DFT results

Q: What does r2SCAN+D3(BJ) give for Ir?
A: The density of states N(E) averaged over approximately E_F ± 0.2 eV is 0.875 states/eV per atom, the ⟨v_F⟩ is 8.204 10⁵ m/s, the unscreened plasma energy averaged over polarisation directions is 10.88 eV and the (ρλ)_avg over directions is 3.716 10⁻¹⁶ Ω m².
In the lab, Ir (Fm-3m) shows a product of resistivity and mean free path of 3.8 10⁻¹⁶ Ω m² (film, 295 K, by Fuchs' model, Fuchs-Sondheimer fit of resistivity against thickness).

Q: What does SCAN+rVV10 give for InGa3Te3S (P3m1) (+1% biaxial strain in the (0001) plane) (remark: doubtful: the cell isn't fully relaxed)?
A: The average volume per atom is 29.8 A^3/atom.

Task: estimate the RPA@r2SCAN result for monoclinic ordered Ba0.5Sr1.5H3Br (#8).
Answer: alloy formation enthalpy from the P-3m1 parent compounds Ba2H3Br and Sr2H3Br 0.855 meV atom⁻¹

Q: What does LDA give for BeTe (F-43m) (remark: without LO-TO splitting)?
A: The ω_max(Γ) is 488 cm^-1.
As measured, BeTe (F-43m) has a highest zone-centre phonon of 461 cm⁻¹ (film, Raman scattering).